DFT results

| compound | space group | system | theory | remark | result | measured |
|---|---|---|---|---|---|---|
| Al3 Se6 Y1 | P-31c, trigonal | - | r²SCAN | - | net moment 0.0 μB per atom | - |
| Hf9Pd4Au | P4/mmm | (001) surface | r²SCAN | - | work function 4.7 eV | - |
| Hg2 In1 Li1 S4 | Pmn2₁, orthorhombic | (110) slab | r²SCAN+rVV10 | - | surface energy 0.4 J/m² | - |
| Ca3SbN | P63/mmc | (10-10) surface | r²SCAN | may be polar | surface energy 0.9 J/m² | - |
| Mo1 N2 Zn1 | P6₃mc, hexagonal | - | r²SCAN | - | volume 10 Å³ per atom | - |
| Ag3 S4 V1 | Pmn2₁, orthorhombic | - | HSE06 | - | calculated least direct gap 1.59 eV; calculated band gap with spin-orbit coupling 1.31 eV | - |
| Li1 Mg3 P8 Si3 V1 | P-4, tetragonal | - | r²SCAN | - | density 2.31 g/cm³; cohesive energy 3.73 eV/atom | - |
| In2 N1 Ti3 | R3m, rhombohedral | - | r²SCAN | - | density 6.49 g/cm³; energy above competing phases 204 meV/atom; cohesive energy 4.63 eV/atom; states at Fermi level 0.66 per eV per atom | - |
| Fe3 Ru2 Si3 | P6₃/mcm, hexagonal | - | r²SCAN | - | calculated band gap 0.0 eV | - |
| Ca2 Cd2 S5 Sr1 | R3m, rhombohedral | - | G0W0 with spin-orbit coupling | - | calculated band gap 3.9 eV | - |
| Al12 Ga1 | R-3m, rhombohedral | - | r²SCAN | - | volume 16 Å³ per atom | - |
| Be1 Mg2 P4 Zn3 | P-3m1, trigonal | (02-21) slab | r²SCAN | - | surface energy 0.5 J/m² | - |
| Ba2AcAlO5 | I4/mcm | - | an estimate of Ce³⁺'s light (PBEsol ΔSCF and a learned potential's force constants, scaled to measurement) | in a strongly distorted host | estimated energy of Ce³⁺'s 5d-4f emission 3.10 eV | - |
| RbBa16V7I48 | P-1 | - | r²SCAN+U+rVV10 | - | bulk modulus 20 GPa | - |
| Ir2 Tc1 W1 | P4/mmm, tetragonal | - | r²SCAN | - | root-mean-square Fermi velocity 5.93 10⁵ m/s; plasma frequency along a 6.05 eV; plasma frequency along b 6.05 eV; plasma frequency along c 6.77 eV | - |
| hexagonal La2O2S | P-3m1 | - | r²SCAN+rVV10 | - | density 5.77 g/cm³; energy above competing phases -117 meV/atom; cohesive energy 6.95 eV/atom | density = 5.87 g/cm³ (293 K) |
| C1 In1 Nb1 Ta1 | P6₃/mmc, hexagonal | - | r²SCAN | - | energy of formation -0.5 eV per atom | - |
| Cu5 La3 | Cmcm, orthorhombic | - | r²SCAN | - | bulk modulus 53 GPa | - |
| ZrO2 | Pca21 | - | r²SCAN | - | bulk modulus 206 GPa | ZrO2 (P21/c): bulk modulus = 187 GPa (single crystal, average of single-crystal elastic constants from Brillouin scattering) |
| Er4 Ga1 Na3 O32 Pd24 | Im-3, cubic | - | HSE06 | 4f levels left out | calculated band gap 0.5 eV | - |
| As1 Cs1 Ge1 Rh4 Si1 | P4/nmm, tetragonal | - | r²SCAN | - | bulk modulus 65 GPa | - |
| Cs1 F6 V1 | R-3, rhombohedral | - | G0W0 from r²SCAN (with r²SCAN's spin-orbit coupling added) | - | calculated least direct gap by G0W0 with spin-orbit coupling 6.86 eV; calculated excess of the least direct gap over the band gap by G0W0 with spin-orbit coupling 0.03 eV | - |
| Ac5 P4 Rb1 Te2 | P-3m1, trigonal | - | r²SCAN | - | net moment 0.0 μB per atom | - |
| Cl1 Ga1 I2 V1 | Cmcm, orthorhombic | - | r²SCAN+rVV10 | - | energy of formation -0.8 eV per atom | - |